formula, space group, case, experimental value, theory, remark, result
MgTiO3, C2/m, +4.5% biaxial strain in the (001) plane, "unstrained MgTiO3 (R-3): highest zone-centre phonon 714 cm⁻¹ (powder, 293 K, Raman spectroscopy)", PBEsol, without LO-TO splitting, top optical phonon 783 cm⁻¹
HfTiCSi, R3m, +4.5% equibiaxial strain in (0001), -, PBEsol, -, density of states within about 0.2 eV of the Fermi level 0.464 states/eV per atom; mean Fermi velocity 4.246 10⁵ m/s
ordered CdS0.8Te0.2, I-4m2, -, -, vdW-DF-cx, doubtful, hole mass (harmonic mean over directions) 0.563 m_e
ordered Sn0.5Ge0.5SSe, Pm, -, -, PET-OMAD-S+D3(BJ) (machine-learned potential), -, bulk modulus 48 GPa
ZnCd3S4, P-43m, P-42m order, -, PET-MAD-S 1.6 (machine-learned potential), -, volume 23.8 Å³ per atom
cubic double perovskite Ba2BiTaO6, -, [111] axis strained uniaxially by +2%, -, PBE, -, volume 16.6 Å³ per atom
ordered In0.5Ga0.5Se0.5Te0.5, -, sheet, -, rSCAN, doubtful, electron affinity 3.50 eV
CdZn3S3Se, R3m, -1% uniaxial strain along [0001], -, Stillinger-Weber (force field), -, "energy relative to the unstrained cell 0.748 meV/atom; uniaxial stress, positive in tension -1.091 GPa"
ordered In0.75Ga0.25Se0.75S0.25, P3m1, +1.5% equibiaxial strain in (0001), -, GW (G0W0@PBE), -, calculated smallest direct gap 0.746 eV
WMoS4, R3m, -0.75% uniaxial strain along [1-100], -, PBE+D3(BJ), -, lattice constant a 3.138 Å; lattice constant c 36.12 Å; density 6.567 g/cm³; mean distance to the nearest neighbour 2.397 Å; shortest distance from W to its first shell of neighbours 2.401 Å; longest distance from W to its first shell of neighbours 2.408 Å
lanthanum arsenate (LaAsO4), I41/amd, under 8 GPa pressure, -, LDA, -, volume 13.7 Å³ per atom
WMoN2, P3m1, +3% shear strain between [1-100] and [11-20], -, r2SCAN, -, density of states within about 0.4 eV of the Fermi level 0.359 states/eV per atom; energy relative to the unstrained cell 5.860 meV/atom; shear stress 6.244 GPa
hafnium chromium nitride HfCrN2, P-6m2, -, -, PET-OMat-S (machine-learned potential), without LO-TO splitting, top optical phonon 606 cm⁻¹
H2SnWO6, R-3, -, -, PBEsol, -, volume 8.9 Å³ per atom
ScAuSTe, Pmm2, -, -, PBEsol, -, volume 22.2 Å³ per atom
ordered GaP0.25As0.75, Amm2, "+3.6% strain along [100], no Poisson relaxation", "GaP0.25As0.75 (alloy, F-43m): band gap 1.72 eV (film, photoluminescence)", HSE06@PBE, -, calculated band gap 0.73 eV
tantalum tungsten nitride Ta3W3N4, P4mm, -, -, MACE-MPA-0 (machine-learned potential), without LO-TO splitting, top optical phonon 445 cm⁻¹
ordered Ga0.5Al0.5P, Cm, keeping the InAlP2 lattice, -, PBEsol, -, hole mass (harmonic mean over directions) 0.226 m_e
Rb2Ge2Br3I3, Cm, -, -, PBE+D3(BJ), -, hole mass (harmonic mean over directions) 0.054 m_e
GdYO3, P3m1, -, -, PBEsol, -, density 7.202 g/cm³; mean distance to the nearest neighbour 2.278 Å; lattice constant a 3.671 Å; lattice constant c 5.810 Å; mean distance from the Y site to its 4 nearest neighbours 2.216 Å
FeCo2, I4/mmm, -, -, PBE, -, density of states within about 0.2 eV of the Fermi level 0.740 states/eV per atom; mean Fermi velocity 3.924 10⁵ m/s; spin polarisation near the Fermi level -49.45 %; largest spin moment on one atom 2.524 μB
Zn2AgBiO4, Pmc21, "+4.5% biaxial strain in the (001) plane, other dimensions held", -, PBEsol, -, "density of states within about 0.4 eV of the Fermi level 0.330 states/eV per atom; energy relative to the unstrained cell 29.22 meV/atom; mean in-plane stress, positive in tension 7.048 GPa"
calcite-type FeBO3, R-3c, -, -, r2SCAN, not the ground state, lowest optical phonon at the zone centre (negative if imaginary) 202.2 cm⁻¹
ordered SnCdSe0.5Te1.5, Pmm2, [001] axis strained uniaxially by +2.4%, -, rev-vdW-DF2, -, volume 29.2 Å³ per atom